Q: What does PBEsol give for ordered CdS₀.₅Te₀.₅ [P4̄m2, #115] (biaxial ε∥ = -0.75%, (001) plane)?
A: The C33 is 63.54 GPa, the C44 is 19.14 GPa, the strain energy per atom is 0.494 meV atom⁻¹, the mean in-plane normal stress in the tension-positive convention is -0.366 GPa, the νH is 0.369 and the longitudinal acoustic velocity (polycrystalline average) is 3.594 km/s.

Task: estimate the PBEsol result for hcp Hf.
Answer: θD from the mean sound velocity 240.8 K
Measurements on it find a Debye temperature of 252 K (low-temperature value).

Task: estimate the r2SCAN result for Ta [Im-3m] (+1% biaxial strain in the (001) plane).
Answer: basal-plane resistivity scaling figure of merit (ρ0λ) 4.459 10⁻¹⁶ Ω m², ρ0 × λ (∥ c) 4.196 10⁻¹⁶ Ω m², strain energy per atom 2.137 meV atom⁻¹ and mean in-plane normal stress in the tension-positive convention 2.011 GPa

Q: What does PBEsol give for half-Heusler BiNiSc?
A: The atomic volume is 19.5 Å^3/atom.

Task: estimate the PET-OMAD-S (machine-learned potential) result for MoTaC₂ [P3̄m1, #164] (lattice parameters set to TaNbC₂ values).
Answer: lowest optical phonon frequency at Γ (imaginary shown as negative) 132.3 cm⁻¹

Q: What does PBEsol give for MoH₂ [I4/mmm, #139] (lattice parameters set to TiH₂ values)?
A: The average DOS within approximately ±0.2 eV of the Fermi level is 0.417 states/eV per atom, the ⟨vF⟩ is 5.480 10⁵ m/s, the arithmetic mean of the Voigt and Reuss shear moduli is 90.20 GPa, the Hill Young's modulus EH is 238.6 GPa, the C11 is 354.8 GPa and the C12 is 139.0 GPa.

Q: What does EAM (force field) give for Mo3Al [Pm-3m]?
A: The arithmetic mean of the Voigt and Reuss shear moduli is 36.35 GPa, the Hill Young's modulus EH is 99.32 GPa, the C11 is 152.9 GPa, the C12 is 109.2 GPa, the C44 is 51.14 GPa and the νH is 0.366.

Task: estimate the PBE result for YKS₂ [R3̄m, #166] (biaxial ε∥ = +1.5%, (0001) plane).
Answer: calculated band-gap energy 2.38 eV
As measured, YKS2 (R-3m) has a band gap of 4.01 eV (doped, band edge in photoluminescence excitation).

Task: estimate the r2SCAN result for GeSi3 [P3m1] (+1.6% biaxial strain in the (0001) plane, other dimensions held).
Answer: electron effective mass m* 0.28 m_0

Task: estimate the PBE result for KAsS₂ [R3̄m, #166].
Answer: atomic volume 23.6 Å^3/atom

Task: estimate the PBE result for zinc-blende ZnSe [F-43m].
Answer: incompressibility 57 GPa
Experimentally, it has a bulk modulus of 62.4 GPa (zincblende).

Q: What does r2SCAN give for ordered Sn₀.₂₅Si₀.₇₅ [P3m1, #156] (biaxial ε∥ = -2.4%, (0001) plane)?
A: The calculated band-gap energy is 0.00 eV.